First-principles data

1. Ti3FeAl3Si2 (P31m), neutral Fe-on-Ti antisite, 27-atom cell, from the pure elements: BEEF-vdW (remark: doubtful: it includes the strain energy of another functional's geometry) defect formation energy 1.51 eV
2. Zr3Al2O (P4132): LDA (remark: doubtful: it includes the strain energy of another functional's geometry) formation energy -1.38 eV atom⁻¹
3. hexagonal Y3Ge5 (P-62c): HSE03 density of states N(E) averaged over approximately EF ± 0.4 eV 0.261 states/eV per atom
4. hexagonal zirconium monoxide (P-62m): LDA density of states N(E) averaged over approximately EF ± 0.4 eV 0.115 states/eV per atom
5. hexagonal BaFeO3, chlorine on the oxygen site (Cl_O) (site 2 of 2), 1 out of 18: PBEsol (remark: doubtful: the cell isn't fully relaxed) density of states N(E) averaged over approximately EF ± 0.4 eV 0.287 states/eV per atom, electron spin polarization in an energy window around EF -82.43 %, net magnetic moment of the simulation cell (spin only) 19 μ_B, maximum site-projected spin moment 3.400 μ_B
6. lead orthogermanate (Pmc2_1): PBEsol formation energy referenced to the P42/mbc phases of Pb3O4 and Ge3O4 106.6 meV per atom
7. CuAg3Si2Se6 (P1): PET-OMat-S (machine-learned potential) polycrystalline transverse sound velocity 1.706 km/s, elastic-constant Debye temperature TD 197.3 K
8. (010) Mg3Ag3Zn2 surface (Immm), 11.2 Å thick film: HSE06 work function 4.10 eV
9. yttrium iodide (R-3): HSE06+D3 lattice parameter along the a axis 7.586 Å, c 21.56 Å, density 4.355 g/cm³, average distance from each atom to its closest neighbor 3.024 Å, mean interlayer spacing ⟨d⟩ 7.186 Å; vs expt.: a = 7.505 Å (powder, Debye-Scherrer X-ray diffraction), density 4.62 g/cm³ (trigonal)
10. MoGe5N8 (Pmma), close pair: HISS theoretical E_gap (HOMO-LUMO) 0.000 eV
11. cubic Laves phase ytterbium dialuminide, nickel on the aluminum site (Ni_Al), 1 out of 16: PBEsol density of states N(E) averaged over approximately EF ± 0.4 eV 3.011 states/eV per atom
12. Hf4ZrSnN8 (Amm2): mTASK hole eff. mass (directional harmonic avg.) 0.582 m0
13. (001) Au6Ag5Cu surface (Immm), 12.1 Å thick film: r2SCAN (remark: doubtful) density of states N(E) averaged over approximately EF ± 0.2 eV 0.286 states/eV per atom
14. TaSb (P213): PET-OMat-S (machine-learned potential) longitudinal sound speed in the polycrystalline material 4.069 km/s, polycrystalline transverse sound velocity 2.020 km/s, elastic-constant Debye temperature TD 247.8 K
15. tantalum disilicide (P3_212), scandium on the tantalum site (Sc_Ta), 1 out of 9: SCAN+rVV10 (remark: doubtful: it includes the strain energy of another functional's geometry) ΔE_sub 0.08 eV
16. (010) ordered In0.5Al0.5N surface (Pna2_1), 13.3 Å thick film: AM05 (remark: doubtful: it includes the strain energy of another functional's geometry) surface energy σ 1.89 J/m²
17. Ti3PtSi4 (Pm), W substituting for Ti (site 3 of 3), 1 in 12: r2SCAN lattice parameter along the a axis 4.887 Å, lattice constant b 3.715 Å, c 6.474 Å, average distance from the dopant site to its 7 nearest neighbors 2.605 Å, relative change in volume per atom -0.263 %
18. Cd3HgZn3S7 (R3m), neutral cadmium vacancy defect (Vac_Cd) (site 2 of 3), 42 atoms per supercell: LDA (remark: doubtful: the moment doesn't fit the electron count, so bands are partly filled on this k-mesh) net magnetic moment of the simulation cell (spin only) 0.999 μ_B, maximum site-projected spin moment 0.270 μ_B
19. SnGe5Te6 (Pm), carbon on the germanium site (C_Ge) (site 3 of 3), 1 out of 10: r2SCAN50 (remark: doubtful: the step to a band edge, which was taken from another method's bands, may not hold here) theoretical largest gap near EF 2.107 eV, theoretical E_gap (HOMO-LUMO) 2.107 eV
20. Zr2N2O (Immm), vanadium on the zirconium site, with 25% vanadium and +3% equibiaxial strain parallel to (100) in the ordered crystal's frame: DD-RSH-CAM net magnetic moment of the simulation cell (spin only) 1 μ_B, maximum site-projected spin moment 1.057 μ_B
21. (100) La3Fe2B2N3 surface (I4/mmm), 3.6 Å thick film: r2SCAN+rVV10 magnetic moment per atom 0.63 Bohr magnetons per atom
22. Cs2NaVI6 (P-3m1), neutral Na interstitial, 30-atom cell, from the pure elements: PET-OMat-S (machine-learned potential) defect formation energy -1.42 eV
23. LaCo2Ga5 (Immm): HSE06 density of states N(E) averaged over approximately EF ± 0.2 eV 0.394 states/eV per atom
24. Ti6PtTe2 (P-62m), (10-10) surface, 12.5 Å film: HISS theoretical bandgap energy 0.00 eV